Relaxed structures from a DFT study of interstitial Pt in PbS (Fm-3m)

They can include metastable forms and reference structures, such as a clean host or a free molecule. Learned potentials proposed many of the starting structures, and made any amorphous part.

A periodic cell (Pb27PtS27, charge +2), relaxed in r2SCAN+rVV10 with forces of up to 0.22 eV/Å left:
55
Lattice="8.9129 0 -8.9129 0 8.9129 -8.9129 8.9129 8.9129 0" pbc="T T T"
S 11.731 11.916 -15.024
Pb 8.982 6.096 -14.863
S 8.938 8.988 -14.86
S 14.949 14.861 -14.941
Pb 11.92 8.982 -14.848
Pb 11.911 14.854 -14.824
Pt 13.383 11.905 -13.38
S 8.902 5.957 -11.89
Pb 11.895 6.041 -11.896
Pb 8.863 8.846 -11.888
S 5.921 8.963 -11.911
Pb 14.823 8.998 -11.943
S 8.922 11.92 -11.878
Pb 14.832 14.861 -11.904
Pb 11.88 17.797 -11.905
S 11.82 8.981 -11.813
S 11.829 14.879 -11.821
S 15.028 11.926 -11.729
Pb 11.526 11.889 -11.525
Pb 14.87 6.104 -8.971
Pb 5.95 8.859 -8.96
Pb 8.905 0.046 -8.932
S 8.922 3.02 -8.918
S 5.955 5.967 -8.948
Pb 8.921 5.994 -8.92
S 11.896 5.958 -8.902
Pb 2.977 6.083 -8.878
Pb 11.875 8.845 -8.879
S 2.979 8.978 -8.897
S 8.924 8.981 -8.918
S 14.86 8.989 -8.931
S 5.962 11.933 -8.918
Pb 8.921 11.93 -8.918
S 11.882 11.923 -8.922
S 8.925 14.882 -8.919
Pb 5.961 3.024 -8.84
Pb 6.318 11.993 -6.316
Pb 8.842 3.022 -5.961
S 8.947 5.967 -5.951
Pb 8.943 8.858 -5.967
Pb 14.847 8.906 -5.956
S 6.013 8.956 -6.003
S 8.92 11.934 -5.96
Pb 3.008 3.006 -5.918
S 3.017 5.971 -5.923
Pb 5.947 6.059 -5.946
S 11.916 8.95 -5.918
S 5.844 2.987 -5.842
S 3.086 3.021 -3.081
Pb 0.089 3.016 -2.969
Pb 5.918 3.026 -3.009
S 5.924 5.987 -3.014
Pb 8.887 6.091 -2.971
S 8.901 8.981 -2.978
Pb 2.968 3.012 -0.089

A periodic cell (Pb27PtS27), relaxed in r2SCAN+rVV10 with forces of up to 0.14 eV/Å left:
55
Lattice="8.9129 0 -8.9129 0 8.9129 -8.9129 8.9129 8.9129 0" pbc="T T T"
S 14.996 14.813 -15.003
S 8.881 8.893 -14.859
Pb 11.877 8.908 -14.854
S 11.821 11.772 -14.924
Pb 8.871 11.809 -14.841
Pb 14.791 11.941 -14.776
Pb 14.812 17.725 -14.797
Pt 13.364 14.754 -13.37
Pb 11.966 11.946 -11.952
S 9.048 5.918 -11.902
S 11.907 8.919 -11.922
Pb 8.979 8.967 -11.892
Pb 5.958 11.843 -11.876
S 8.925 11.851 -11.89
Pb 11.942 17.726 -11.927
S 6.01 8.89 -11.814
S 14.908 11.78 -11.827
S 11.734 14.815 -11.739
Pb 6.321 5.978 -11.504
S 11.909 5.924 -9.056
Pb 11.899 8.968 -8.98
Pb 2.981 11.802 -8.958
S 8.906 2.953 -8.921
Pb 8.913 5.912 -8.905
S 2.969 8.891 -8.943
S 8.913 8.856 -8.916
S 14.853 8.889 -8.886
Pb 14.857 11.804 -8.861
S 5.935 11.851 -8.899
Pb 8.924 11.865 -8.911
S 11.883 11.857 -8.934
S 8.917 14.823 -8.914
Pb 8.916 17.815 -8.909
Pb 2.959 5.911 -8.849
S 5.917 5.919 -8.778
Pb 5.938 8.96 -8.848
Pb 11.487 5.966 -6.326
Pb 0.066 5.915 -5.953
S 11.809 8.892 -6.026
S 5.916 2.881 -5.933
S 2.992 5.877 -5.929
Pb 5.912 5.922 -5.903
S 8.771 5.922 -5.918
S 5.906 8.923 -5.918
Pb 8.851 8.953 -5.927
Pb 11.882 11.846 -5.944
S 8.89 11.854 -5.945
S 2.983 2.883 -3
Pb 3.011 5.926 -3.012
S 5.92 5.868 -2.988
Pb 8.848 5.915 -2.966
Pb 5.956 8.912 -2.959
S 8.936 8.886 -2.971
Pb 8.966 11.804 -2.969
Pb 5.958 5.917 -0.067

A periodic cell (Pb27PtS27, charge +1, atomic moments summing to 0.8 μB), relaxed in r2SCAN+rVV10 with forces of up to 0.18 eV/Å left:
55
Lattice="8.9129 0 -8.9129 0 8.9129 -8.9129 8.9129 8.9129 0" pbc="T T T"
S 11.739 11.922 -15.015
Pb 8.979 6.068 -14.867
S 8.954 8.966 -14.86
S 14.942 14.892 -14.94
Pb 11.93 9.013 -14.827
Pb 11.934 14.84 -14.813
Pt 13.381 11.908 -13.377
Pb 14.806 9.018 -11.951
S 8.89 5.977 -11.889
Pb 11.882 6.037 -11.881
S 5.919 8.936 -11.92
Pb 8.86 8.876 -11.892
S 8.837 11.927 -11.879
Pb 14.816 14.84 -11.932
S 11.822 8.953 -11.811
S 11.821 14.897 -11.816
S 15.021 11.926 -11.737
Pb 11.507 11.916 -11.504
S 5.951 5.982 -8.956
Pb 14.869 6.072 -8.977
Pb 5.946 8.883 -8.975
S 5.961 11.931 -9.004
Pb 8.908 0.057 -8.931
Pb 5.934 3.017 -8.855
S 8.922 3.016 -8.919
Pb 8.918 5.975 -8.918
S 11.894 5.976 -8.887
Pb 2.974 6.062 -8.87
Pb 11.879 8.877 -8.873
S 2.981 8.96 -8.884
S 8.924 8.97 -8.917
S 14.863 8.966 -8.944
Pb 8.92 11.928 -8.92
S 8.924 14.887 -8.92
S 11.883 11.927 -8.836
Pb 6.339 11.961 -6.338
Pb 5.962 6.045 -5.957
S 6.024 8.945 -6.014
Pb 8.961 8.881 -5.961
Pb 14.863 8.906 -5.968
S 9.005 11.929 -5.958
Pb 3.033 3.011 -5.894
S 5.901 3.001 -5.901
Pb 8.853 3.019 -5.936
S 3.019 6.001 -5.914
S 8.957 5.98 -5.948
S 11.927 8.93 -5.911
Pb 0.075 3.013 -2.994
S 3.028 3.013 -3.027
Pb 5.891 3.022 -3.034
S 5.917 6.009 -3.016
Pb 8.871 6.067 -2.974
Pb 11.87 8.899 -2.978
S 8.893 8.963 -2.976
Pb 2.992 3.012 -0.076

A periodic cell (Pb27PtS27, charge +2), relaxed in r2SCAN+rVV10 with forces of up to 0.28 eV/Å left:
55
Lattice="8.9129 0 -8.9129 0 8.9129 -8.9129 8.9129 8.9129 0" pbc="T T T"
S 11.724 11.952 -15.016
Pb 8.937 6.04 -14.867
S 8.956 8.958 -14.852
Pb 11.879 8.957 -14.854
S 14.886 14.948 -14.879
Pb 14.851 17.786 -14.865
Pb 11.93 14.849 -14.814
Pt 13.367 12.062 -13.367
S 8.927 5.942 -11.883
Pb 11.901 6.005 -11.897
Pb 8.843 8.81 -11.88
S 5.908 8.98 -11.92
Pb 14.84 8.967 -11.895
S 8.924 11.904 -11.872
Pb 14.817 14.856 -11.928
Pb 11.877 17.793 -11.891
S 11.796 8.982 -11.791
S 11.856 14.95 -11.848
S 15.018 11.96 -11.723
Pb 11.536 11.71 -11.537
Pb 5.949 8.809 -8.986
S 8.915 2.999 -8.916
S 5.94 5.939 -8.901
S 11.893 5.942 -8.924
Pb 2.964 6.041 -8.888
Pb 8.915 5.963 -8.907
Pb 14.865 6.044 -8.929
Pb 11.865 8.804 -8.856
Pb 17.816 8.919 -8.918
S 2.975 8.956 -8.871
S 8.915 8.962 -8.913
S 14.856 8.956 -8.947
S 5.947 11.897 -8.902
Pb 8.904 11.908 -8.906
S 11.874 11.904 -8.922
S 8.919 14.862 -8.918
Pb 5.947 2.995 -8.843
Pb 6.301 11.716 -6.297
Pb 8.838 2.994 -5.951
Pb 8.971 8.807 -5.963
S 6.035 8.983 -6.031
Pb 2.986 2.98 -5.921
S 8.903 5.941 -5.933
S 2.98 5.999 -5.937
Pb 5.933 6 -5.93
S 11.927 8.971 -5.904
S 8.904 11.903 -5.947
S 5.83 3.071 -5.836
S 3.076 3.078 -3.077
Pb 0.072 2.996 -2.97
Pb 5.919 2.992 -2.993
S 5.945 6.007 -2.971
Pb 8.897 6.044 -2.966
S 8.878 8.957 -2.971
Pb 2.962 2.996 -0.075

A periodic cell (Pb27PtS27, charge +1, atomic moments summing to 0.8 μB), relaxed in r2SCAN+rVV10 with forces of up to 0.15 eV/Å left:
55
Lattice="8.9129 0 -8.9129 0 8.9129 -8.9129 8.9129 8.9129 0" pbc="T T T"
S 11.731 11.941 -15.005
Pb 8.95 6.024 -14.858
S 8.962 8.953 -14.852
S 14.909 14.939 -14.901
Pb 14.865 17.791 -14.878
Pb 11.904 8.976 -14.837
Pb 11.937 14.818 -14.803
Pt 13.373 12.053 -13.366
S 8.902 5.967 -11.879
Pb 11.875 5.996 -11.882
Pb 8.842 8.832 -11.888
S 5.908 8.943 -11.918
Pb 14.816 8.982 -11.922
S 8.834 11.915 -11.872
Pb 14.798 14.818 -11.941
Pb 11.859 17.79 -11.875
S 11.811 8.956 -11.799
S 11.838 14.938 -11.828
S 15.013 11.942 -11.726
Pb 11.507 11.756 -11.506
Pb 5.937 8.83 -8.984
S 5.955 11.91 -8.993
Pb 8.906 0.025 -8.921
S 8.917 3.004 -8.912
Pb 8.91 5.946 -8.913
Pb 2.97 6.024 -8.875
S 5.948 5.967 -8.927
S 11.886 5.965 -8.896
Pb 14.854 6.022 -8.948
Pb 11.87 8.832 -8.858
S 2.976 8.951 -8.865
S 8.915 8.958 -8.911
S 14.86 8.951 -8.95
Pb 8.911 11.91 -8.916
S 8.917 14.875 -8.912
Pb 5.925 3 -8.847
S 11.878 11.913 -8.834
Pb 6.32 11.757 -6.319
Pb 5.946 5.994 -5.951
Pb 8.968 8.83 -5.956
S 6.029 8.955 -6.019
Pb 3.022 2.981 -5.895
S 5.892 3.047 -5.892
Pb 8.843 2.998 -5.932
S 2.995 6.014 -5.917
S 8.931 5.966 -5.939
S 11.928 8.944 -5.898
S 8.995 11.914 -5.949
Pb 0.065 2.997 -2.989
S 3.023 3.048 -3.021
Pb 5.888 2.982 -3.027
S 5.926 6.018 -2.987
Pb 8.877 6.024 -2.973
S 8.877 8.954 -2.967
Pb 2.982 2.997 -0.068

A periodic cell (Pb27PtS27), relaxed in r2SCAN+rVV10 with forces of up to 0.12 eV/Å left:
55
Lattice="8.9129 0 -8.9129 0 8.9129 -8.9129 8.9129 8.9129 0" pbc="T T T"
Pb 11.904 11.903 -17.801
Pb 8.897 8.969 -17.742
S 8.942 8.803 -14.858
Pb 8.895 11.85 -14.864
S 11.827 11.85 -14.913
S 14.796 14.694 -14.92
Pb 11.918 8.906 -14.811
Pb 11.883 14.822 -14.815
Pb 6.189 8.532 -14.443
S 8.888 11.865 -11.955
S 14.814 11.862 -12.041
S 8.851 5.922 -11.927
S 11.83 8.896 -11.906
Pb 11.862 11.892 -11.884
S 11.838 14.838 -11.924
Pb 5.975 5.976 -11.824
Pb 2.968 8.93 -11.8
Pb 9.033 8.923 -11.796
Pb 5.966 11.88 -11.815
Pb 8.949 14.864 -11.845
S 5.855 8.924 -11.704
Pb 6.101 3.348 -9.286
S 14.811 8.69 -9.098
S 8.907 3.037 -9.008
S 11.851 5.962 -8.955
S 5.886 6.096 -8.956
S 11.801 11.959 -9.008
S 8.878 14.884 -8.957
Pb 2.976 6.007 -8.866
Pb 9.028 6.006 -8.875
S 2.879 8.932 -8.944
S 8.907 8.94 -8.948
S 5.893 11.863 -8.937
Pb 8.987 11.922 -8.897
Pb 5.983 14.776 -8.862
Pb 6.023 8.979 -8.82
Pb 12.006 9.012 -8.784
Pt 14.654 10.318 -7.475
Pb 3.078 2.909 -5.968
S 2.937 5.887 -5.989
S 8.861 5.859 -5.992
Pb 5.982 11.816 -5.976
S 8.895 11.813 -5.999
Pb 0.127 5.876 -5.902
Pb 5.978 5.987 -5.918
S 11.801 8.83 -5.923
S 5.878 8.877 -5.944
Pb 8.995 8.878 -5.88
S 5.904 3.057 -5.843
Pb 0.107 2.982 -3.004
S 2.945 2.964 -3.031
S 5.895 5.933 -3.028
Pb 5.994 8.929 -3.026
S 8.87 8.893 -2.997
Pb 3.042 5.963 -2.925

A periodic cell (Pb27PtS27, charge +2), relaxed in r2SCAN+rVV10 with forces of up to 0.19 eV/Å left:
55
Lattice="8.9129 0 -8.9129 0 8.9129 -8.9129 8.9129 8.9129 0" pbc="T T T"
Pb 8.933 8.923 -17.752
Pb 11.823 8.926 -14.867
Pb 11.965 14.739 -14.864
Pb 5.976 8.912 -14.837
S 11.902 11.873 -14.847
S 14.912 14.904 -14.822
S 8.821 9.006 -14.747
S 6.067 9.008 -11.993
S 8.895 6.009 -11.924
Pb 3.066 8.929 -11.878
Pb 8.905 8.928 -11.904
S 11.911 8.924 -11.875
S 8.937 11.94 -11.877
Pb 11.89 11.982 -11.875
S 14.848 11.965 -11.851
Pb 14.87 14.806 -11.884
S 11.856 14.893 -11.884
Pb 14.523 8.746 -11.528
Pb 8.935 5.835 -8.983
Pb 5.948 8.926 -8.991
S 8.928 14.885 -8.954
S 8.932 2.959 -8.903
Pb 5.946 3.063 -8.896
Pb 2.985 5.943 -8.912
S 5.954 5.975 -8.87
S 11.898 5.978 -8.919
S 2.988 8.932 -8.915
S 8.937 8.923 -8.9
Pb 11.899 8.933 -8.911
S 14.866 8.926 -8.922
Pb 2.993 11.889 -8.906
S 5.969 11.877 -8.912
S 11.903 11.886 -8.913
Pb 8.939 11.979 -8.926
Pb 5.95 14.747 -8.853
Pb 9.284 8.737 -6.298
S 5.797 8.973 -6.1
Pb 3.005 3.063 -5.951
S 9.018 6.005 -6.035
S 8.959 11.967 -5.971
S 5.965 3.015 -5.941
Pb 8.924 3.024 -5.925
S 3.029 5.978 -5.944
Pb 5.959 5.98 -5.936
S 11.891 8.922 -5.947
Pb 6.005 11.875 -5.889
Pb 8.932 14.805 -5.946
Pt 7.446 9.082 -4.456
S 2.996 2.963 -2.966
Pb 5.974 3.028 -2.979
Pb 2.926 5.831 -2.966
Pb 8.918 5.984 -2.976
Pb 8.884 11.884 -3.021
S 5.867 6.009 -2.883
S 9.097 8.983 -2.812

A periodic cell (Pb27PtS27, charge +1, atomic moments summing to 0.8 μB), relaxed in r2SCAN+rVV10 with forces of up to 0.18 eV/Å left:
55
Lattice="8.9129 0 -8.9129 0 8.9129 -8.9129 8.9129 8.9129 0" pbc="T T T"
S 8.887 8.949 -14.89
S 11.802 11.918 -14.851
S 14.816 14.938 -14.801
Pb 14.474 11.73 -14.49
Pb 8.893 8.827 -11.978
S 8.928 11.913 -11.973
Pb 5.922 6.018 -11.876
S 8.932 5.962 -11.893
S 11.9 8.96 -11.881
Pb 11.871 11.907 -11.902
S 11.897 14.879 -11.882
Pb 8.894 2.99 -11.83
S 5.956 8.952 -11.838
S 14.86 11.912 -11.809
Pb 9.288 11.745 -9.302
S 5.795 11.941 -9.067
S 9.01 8.952 -8.986
S 8.978 14.94 -8.962
Pb 5.992 2.975 -8.873
S 8.868 3.049 -8.871
Pb 11.816 2.988 -8.92
Pb 2.99 6.022 -8.945
S 5.974 6.009 -8.892
Pb 8.9 5.987 -8.939
S 11.911 5.959 -8.91
Pb 11.935 8.824 -8.944
S 14.908 8.945 -8.873
S 3.027 8.952 -8.913
Pb 5.943 8.967 -8.921
S 11.966 11.917 -8.92
Pb 5.98 14.815 -8.886
Pt 7.432 12.063 -7.424
Pb 3.033 2.985 -5.973
S 5.995 3.044 -5.996
Pb 8.852 2.975 -6.012
Pb 5.926 5.983 -5.964
S 8.914 6.02 -5.956
Pb 11.836 6.019 -5.966
Pb 2.884 8.824 -5.975
Pb 14.816 8.869 -5.957
Pb 8.866 8.969 -6
Pb 8.831 14.818 -6.032
S 2.973 5.961 -5.937
S 5.881 8.945 -5.853
S 11.859 8.954 -5.935
S 9.075 11.941 -5.787
S 2.982 3.004 -2.972
Pb 5.944 2.99 -3.048
Pb 2.957 5.934 -3.001
S 5.957 5.961 -2.952
Pb 8.898 6.018 -3.03
Pb 11.861 8.93 -3.005
S 8.929 8.951 -3.006
Pb 5.923 8.818 -2.929
Pb 8.911 8.871 -0.046

A periodic cell (Pb27PtS27), relaxed in r2SCAN+rVV10 with forces of up to 0.15 eV/Å left:
55
Lattice="8.9129 0 -8.9129 0 8.9129 -8.9129 8.9129 8.9129 0" pbc="T T T"
S 8.85 9.075 -14.898
S 11.716 11.902 -14.874
S 14.68 15.065 -14.872
Pb 14.47 11.515 -14.724
Pb 9.326 6.335 -14.623
Pb 6.023 5.898 -11.898
S 8.926 6.042 -11.862
S 5.911 8.863 -11.9
S 11.855 8.913 -11.925
S 14.772 11.795 -11.887
S 8.862 11.944 -11.896
Pb 17.811 11.923 -11.911
S 11.866 14.858 -11.915
Pb 11.987 5.939 -11.762
Pb 3.01 8.912 -11.847
Pb 14.888 8.85 -11.771
Pb 8.946 8.998 -11.772
Pb 5.958 11.856 -11.825
Pb 11.845 11.882 -11.787
Pb 8.976 14.893 -11.803
S 8.859 2.988 -8.968
S 5.911 5.906 -8.973
S 5.852 11.794 -8.979
S 8.931 14.928 -9.002
Pb 8.943 0.045 -8.915
Pb 5.952 2.956 -8.9
Pb 3.049 5.937 -8.912
S 11.863 5.939 -8.949
Pb 8.957 5.957 -8.88
S 2.932 8.914 -8.935
Pb 5.978 8.855 -8.923
S 8.875 8.946 -8.939
Pb 11.925 8.903 -8.854
S 14.825 8.88 -8.923
S 11.834 11.873 -8.926
Pb 8.879 11.959 -8.822
Pb 6.079 14.762 -8.783
Pt 7.397 13.439 -6.132
S 5.908 2.983 -5.98
S 3.146 5.921 -5.999
S 8.913 5.978 -6.006
S 5.913 8.759 -5.961
S 11.841 8.914 -5.967
S 9.019 11.782 -5.976
Pb 5.976 0.085 -5.913
Pb 3.036 2.979 -5.928
Pb 8.865 3.04 -5.916
Pb 6.024 5.879 -5.867
Pb 11.828 5.938 -5.894
Pb 3.013 8.893 -5.915
Pb 8.936 8.87 -5.912
S 2.908 2.972 -2.978
S 5.927 5.895 -2.96
S 8.876 8.977 -3.006
Pb 2.957 2.969 -0.029

A periodic cell (Pb64PtS64, charge +2), relaxed in r2SCAN+rVV10:
129
Lattice="-11.8838 0 11.8838 0 11.8838 11.8838 -11.8838 11.8838 0" pbc="T T T"
Pb -0.016 0.012 0.011
Pb -5.962 5.937 0.078
Pb -2.967 0.012 2.961
S -2.975 2.979 2.968
S -5.955 5.939 3.045
Pb -2.974 5.939 2.971
S -8.911 8.895 3.011
Pb -5.946 8.913 2.977
Pb -11.882 8.953 2.978
S -11.888 11.888 2.976
Pb -8.921 11.897 2.994
Pb -11.883 14.856 2.981
Pb -8.926 5.939 3.052
S -5.927 2.953 5.926
Pb -2.979 2.967 5.939
Pb -11.813 5.943 5.936
S -8.965 5.935 5.902
Pb -5.939 5.939 5.932
S -3.049 5.938 5.947
S -5.923 8.9 5.921
Pb -2.981 8.911 5.94
Pb -14.814 8.998 5.929
S -14.861 11.888 5.94
Pb -11.865 11.9 5.94
S -8.916 11.902 5.947
Pb -0.082 5.937 5.955
S -11.845 8.895 5.95
Pb -8.907 8.956 5.951
S -11.862 14.855 5.952
S -8.94 2.968 8.937
Pb -14.785 5.94 8.901
S -11.815 5.94 8.912
Pb -8.927 5.937 8.927
Pb -3.052 5.936 8.926
S -14.887 8.906 8.905
Pb -11.885 8.912 8.919
S -8.938 8.915 8.934
S -3.016 8.896 8.906
Pb -5.955 8.958 8.902
S -17.833 11.858 8.91
Pb -14.883 11.863 8.918
S -11.888 11.873 8.917
Pb -8.929 11.895 8.926
S -5.949 11.905 8.911
Pb -2.996 11.898 8.916
Pb -17.841 14.805 8.909
Pb -11.93 14.767 8.929
S -14.902 14.867 8.907
S -5.902 5.941 8.958
S -9.011 14.873 9.009
S -11.896 17.824 8.953
Pb -9.282 17.803 9.28
S -8.914 5.937 11.814
Pb -5.939 5.939 11.808
S -5.955 8.895 11.842
S -17.841 14.866 11.849
S -11.895 2.979 11.888
Pb -8.923 2.965 11.883
S -14.883 5.94 11.86
Pb -11.891 5.939 11.889
S -17.84 8.904 11.853
Pb -14.869 8.908 11.877
S -11.893 8.899 11.888
Pb -8.923 8.909 11.882
Pb -20.818 8.99 11.92
Pb -2.984 8.953 11.876
S -20.806 11.886 11.887
Pb -17.83 11.866 11.865
S -14.864 11.874 11.882
Pb -11.9 11.868 11.896
S -8.921 11.871 11.886
Pb -5.945 11.901 11.86
S -2.981 11.889 11.881
Pb -14.869 14.808 11.88
Pb -8.933 14.766 11.929
S -11.904 14.855 11.898
S -5.958 14.855 11.859
Pb -2.987 14.855 11.876
S -14.881 17.823 11.866
S -8.957 17.819 11.895
S -11.902 20.79 11.898
Pb -11.979 17.823 11.975
Pb -8.909 5.939 14.783
Pb -5.934 8.999 14.806
Pb -14.852 11.868 14.847
Pb -17.817 14.773 14.828
S -14.851 14.858 14.844
Pb -14.773 17.824 14.768
S -14.848 20.79 14.843
S -11.872 5.939 14.881
S -14.858 8.899 14.853
Pb -11.882 8.907 14.864
S -8.91 8.905 14.885
S -17.831 11.874 14.854
S -11.888 11.873 14.861
Pb -8.923 11.863 14.88
S -5.948 11.89 14.856
Pb -11.884 14.81 14.865
S -20.795 14.855 14.888
S -8.914 14.865 14.899
Pb -5.947 14.852 14.858
S -17.8 17.827 14.851
S -11.873 17.823 14.879
Pb -17.468 17.877 17.463
S -17.748 14.862 17.745
S -20.957 17.82 17.676
S -17.734 20.766 17.729
S -11.857 8.905 17.836
Pb -17.821 11.908 17.815
S -14.859 11.873 17.825
Pb -11.869 11.866 17.826
S -8.915 11.855 17.831
Pb -14.832 14.773 17.812
Pb -8.912 14.802 17.839
Pb -20.774 14.895 17.849
S -11.851 14.866 17.835
S -14.854 17.823 17.787
Pb -17.82 23.757 17.817
Pb -20.784 20.748 17.854
Pt -19.316 17.812 19.315
Pb -11.924 8.992 20.813
S -11.889 11.889 20.8
Pb -17.854 14.896 20.767
S -14.89 14.857 20.789
Pb -11.886 14.85 20.801
Pb -17.856 20.75 20.78
Pb -20.812 23.742 20.81
S -20.889 20.774 20.886
S -17.675 17.822 20.954

A periodic cell (Pb64PtS64, charge +1, atomic moments summing to 0.8 μB), relaxed in r2SCAN+rVV10 with forces of up to 0.14 eV/Å left:
129
Lattice="-11.8838 0 11.8838 0 11.8838 11.8838 -11.8838 11.8838 0" pbc="T T T"
Pb -0.01 0.018 0.008
Pb -5.961 5.942 0.073
Pb -2.963 0.018 2.961
Pb -5.937 2.968 2.972
S -2.966 2.979 2.964
S -5.935 5.943 3.027
Pb -11.872 8.943 2.982
S -8.904 8.911 3.011
S -11.879 11.89 2.976
Pb -8.908 11.903 2.992
Pb -8.905 5.943 3.053
S -5.92 2.967 5.919
Pb -2.974 2.967 5.934
Pb -11.802 5.944 5.949
S -8.918 5.941 5.937
Pb -5.944 5.943 5.941
S -3.028 5.942 5.933
S -5.919 8.91 5.916
Pb -14.806 8.982 5.93
S -14.849 11.893 5.934
Pb -11.862 11.904 5.947
S -8.908 11.908 5.948
Pb -0.075 5.942 5.959
S -11.842 8.911 5.95
Pb -8.896 8.952 5.957
S -11.859 14.853 5.95
Pb -11.883 2.967 8.917
S -8.937 2.97 8.936
Pb -14.781 5.942 8.894
S -11.827 5.943 8.92
Pb -8.913 5.942 8.911
S -5.938 5.943 8.915
Pb -3.054 5.942 8.903
S -14.882 8.916 8.902
Pb -11.882 8.919 8.918
S -8.937 8.914 8.935
S -3.013 8.91 8.902
Pb -5.96 8.954 8.894
S -17.833 11.861 8.905
Pb -14.879 11.867 8.906
S -11.892 11.876 8.918
Pb -8.931 11.901 8.928
S -5.949 11.909 8.905
Pb -17.844 14.816 8.896
Pb -11.932 14.789 8.922
S -14.897 14.859 8.903
S -11.996 17.827 8.924
S -8.998 14.852 8.996
Pb -9.312 17.827 9.311
S -8.921 5.942 11.827
Pb -5.952 5.942 11.8
S -5.952 8.91 11.84
S -17.837 14.858 11.843
S -11.891 2.978 11.888
Pb -8.92 2.966 11.881
S -14.869 5.943 11.868
Pb -11.893 5.942 11.891
S -17.836 8.915 11.854
Pb -14.868 8.904 11.871
S -11.89 8.907 11.888
Pb -8.92 8.918 11.879
Pb -2.985 8.943 11.869
Pb -20.808 8.979 11.93
S -20.804 11.892 11.89
Pb -17.833 11.868 11.86
S -14.861 11.88 11.877
Pb -11.893 11.868 11.891
S -8.92 11.875 11.891
Pb -5.949 11.903 11.859
S -2.978 11.889 11.877
Pb -14.869 14.827 11.87
Pb -8.924 14.788 11.93
S -11.902 14.856 11.899
S -5.953 14.853 11.858
S -14.868 17.827 11.87
S -11.901 20.797 11.899
Pb -11.961 17.826 11.959
S -8.926 17.825 11.995
S -17.814 17.828 14.742
Pb -14.848 5.943 14.845
Pb -8.896 5.942 14.78
S -14.85 8.907 14.848
Pb -5.933 8.983 14.802
S -17.821 11.877 14.845
Pb -14.848 11.868 14.846
S -5.937 11.894 14.846
Pb -17.817 14.792 14.809
S -14.84 14.857 14.837
Pb -14.78 17.827 14.777
S -14.839 20.798 14.837
S -11.871 5.943 14.869
Pb -17.821 8.919 14.856
Pb -11.873 8.905 14.865
S -8.904 8.916 14.881
S -11.879 11.881 14.86
Pb -8.908 11.867 14.876
Pb -11.872 14.827 14.867
Pb -23.757 14.865 14.865
S -20.788 14.854 14.881
S -8.905 14.859 14.896
S -11.872 17.827 14.866
Pb -17.428 17.846 17.426
S -17.745 14.849 17.743
S -20.947 17.826 17.676
S -17.741 20.796 17.738
Pb -14.859 8.919 17.818
S -11.856 8.915 17.834
Pb -17.811 11.904 17.807
S -14.849 11.876 17.819
Pb -11.863 11.869 17.831
S -8.908 11.859 17.832
Pb -14.812 14.791 17.815
Pb -8.898 14.815 17.841
S -11.844 14.859 17.834
S -14.744 17.826 17.812
Pb -17.81 23.755 17.809
Pb -20.759 14.918 17.863
Pb -20.761 20.734 17.863
Pt -19.311 17.817 19.311
Pb -11.933 8.98 20.805
Pb -14.878 11.902 20.789
S -11.892 11.893 20.802
Pb -17.868 14.919 20.754
S -14.883 14.853 20.786
Pb -17.865 20.734 20.758
Pb -20.814 23.752 20.812
S -17.676 17.826 20.945
S -20.881 20.798 20.878
Pb -14.868 14.865 23.754
